DFT results

PBE+D3(BJ) run on cubic AuAg2In (Fm-3m, no. 225), pressurized to 12 GPa finished: average DOS within approximately ±0.2 eV of the Fermi level = 0.254 states/eV per atom, average Fermi velocity = 13.89 10⁵ m/s
r²SCAN+SOC run on IrO2, isolated sheet, strained +2% along both in-plane axes finished: vacuum work function = 6.61 eV
DFT-PBEsol run on Ba3HfTi2O9 (Pmm2) (remark: doubtful: it includes the strain energy of another functional's geometry) finished: formation energy from the elements = -3.46 eV atom⁻¹
DFT-PBEsol run on bcc Ca finished: mean atomic volume = 40.5 Å^3/atom; vs expt.: Ca (Fm-3m): volume = 43.93 Å³/atom (298 K, diffraction)
PBE0@PBE run on monoclinic ZrWO5 (Pm, no. 6), ε_biax = +2% in the (001) plane finished: calculated E_g^dir = 3.338 eV
SCAN run on trigonal BaSiSb2 (P3m1, no. 156) (remark: doubtful: it includes the strain energy of another functional's geometry) finished: formation energy from the elements = 0.08 eV atom⁻¹
DFT-PBEsol run on orthorhombic CaPbSn2O6 (Pmm2, no. 25) finished: mean atomic volume = 13.5 Å^3/atom
rev-vdW-DF2 run on 4H-SiC finished: mean atomic volume = 10.4 Å^3/atom; vs expt.: SiC (24-layer polytype, R3m): volume = 10.37 Å³/atom (diffraction)
DFT (LDA) run on trigonal In2AlP2As (P3m1, no. 156), ε_biax = -1.5% in the (0001) plane finished: conduction-band effective mass = 0.07 m0
DFT (r2SCAN) run on tetragonal Cs2TaNbO6 (P4/mmm, no. 123) (remark: doubtful: it includes the strain energy of another functional's geometry) finished: formation energy from the elements = -2.53 eV atom⁻¹
MACE-MPA-0 (machine-learned potential) run on rhombohedral LuSc3O6 (R3, no. 146) finished: mean atomic volume = 12.3 Å^3/atom
DFT (LDA) run on Sc2InGaN4 (Pmm2), +1% biaxial strain in the (001) plane finished: conduction-band effective mass = 0.37 m0
DFT-PBEsol run on Cd4S2SeTe (P3m1), +1.2% shear strain between [0001] and [1-100] finished: calculated band gap = 0.00 eV
DFT-PBEsol run on trigonal MgZnSSe (P3m1, no. 156) finished: mean atomic volume = 22.5 Å^3/atom
DFT-PBEsol run on hexagonal NiCu9 (P-6m2, no. 187), [11-20] axis strained by +2%, remaining dimensions unchanged finished: average nearest-neighbor distance ⟨d_NN⟩ = 2.510 Å, shortest bond length from Ni to its first coordination sphere = 2.494 Å, longest Ni–X distance (X = first-shell neighbor) = 2.554 Å
DFT (LDA) run on InGaAsBi (R3m) finished: calculated band gap = 0.00 eV
DFT-PBEsol run on trigonal Fe2N3 (P-3m1, no. 164) (remark: without LO-TO splitting) finished: top zone-centre optical mode = 1392 1/cm
SevenNet-0 (machine-learned potential) run on rhombohedral BiGaO3 (R-3c, no. 167), in the InGaO3 lattice (remark: without LO-TO splitting) finished: top zone-centre optical mode = 723 1/cm
DFT-PBEsol run on tetragonal KLaTi2O6 (P4/mmm, no. 123), initial space group Amm2 (remark: without LO-TO splitting) finished: top zone-centre optical mode = 737 1/cm
GFN1-xTB (tight binding) run on rhombohedral HfSi2N4 (R3m, no. 160), ε_biax = -3% in the (11-20) plane finished: m_h* (harmonic average over directions) = 1.576 m0, E(ε) − E(0) = 19.42 meV atom⁻¹, mean in-plane stress (negative in compression) = -10.43 GPa
PET-OMat-S (machine-learned potential) run on 4H-Si (P63/mmc) (remark: without LO-TO splitting) finished: top zone-centre optical mode = 506 1/cm; vs expt.: Si (diamond, Fd-3m): highest zone-centre phonon = 520.2 cm⁻¹ (single crystal, 298 K, Raman scattering)
HSEsol run on tetragonal LaZnSbO (P4/nmm, no. 129) finished: calculated band gap = 0.61 eV
DFT (r2SCAN) run on TiTa (R-3m) finished: formation energy from the elements = 0.14 eV atom⁻¹
DFT-PBE run on tetragonal ScCuCo2S4 (P4/mmm, no. 123) (remark: doubtful) finished: maximum site-projected spin moment = 0.531 Bohr magnetons
DFT-PBE run on wurtzite CuCl (P6_3mc, no. 186), ε_biax = -1% in the (0001) plane finished: mean atomic volume = 20.0 Å^3/atom; vs expt.: unstrained CuCl (P63mc): volume = 21.25 Å³/atom (diffraction)
DFT (r2SCAN) run on Mg3WS6 (Fm-3m) finished: formation energy from the elements = -0.42 eV atom⁻¹
hybrid DFT (HSE06) run on trigonal Ti2SeTe3 (P3m1, no. 156), in the Mo2SeTe3 lattice finished: calculated band gap = 0.00 eV
PET-OMat-S (machine-learned potential) run on collapsed tetragonal CaFe2As2 (I4/mmm), -2.4% biaxial strain in the (110) plane, other dimensions held (remark: without LO-TO splitting) finished: top zone-centre optical mode = 333 1/cm
PBE+D3(BJ) run on rhombohedral MgCrPCl (R3m, no. 160) finished: ρ = 3.167 g/cc, average nearest-neighbor distance ⟨d_NN⟩ = 2.489 Å, unit cell dimension a = 3.698 Å, c-axis length = 18.95 Å, ⟨d_NN⟩ (Cr site, 3-fold coordination) = 2.356 Å
DFT-PBE run on monoclinic Y6ScGaN8 (C2/m, no. 12), under uniaxial strain of +1% in the [001] direction finished: longest Y–X distance (X = first-shell neighbor) = 2.488 Å, average lateral strain = -0.213 %
DFT-PBE run on cubic perovskite LaAlO3, ε_biax = -1% in the (111) plane finished: unit cell dimension a = 3.800 Å, ρ = 6.472 g/cc, average nearest-neighbor distance ⟨d_NN⟩ = 2.055 Å, shortest bond length from La to its first coordination sphere = 2.674 Å, longest La–X distance (X = first-shell neighbor) = 2.701 Å, perpendicular strain ε_⊥ along the (111) normal = 0.491 %; vs expt.: unstrained LaAlO3 (cubic, Pm-3m): a = 3.792 Å (cubic cell); unstrained LaAlO3 (rhombohedral perovskite, R-3c): density = 6.51 g/cm³
MACE-MPA-0 (machine-learned potential) run on monoclinic HfSiN2O (Cm, no. 8) finished: G_Hill = 58.71 GPa, VRH-averaged elastic modulus E = 146.3 GPa, Hill-averaged Poisson ratio = 0.246, v_L (polycrystal) = 5.473 km s⁻¹, aggregate shear-wave velocity V_S = 3.177 km s⁻¹, elastic-constant Debye temperature T_D = 432.4 K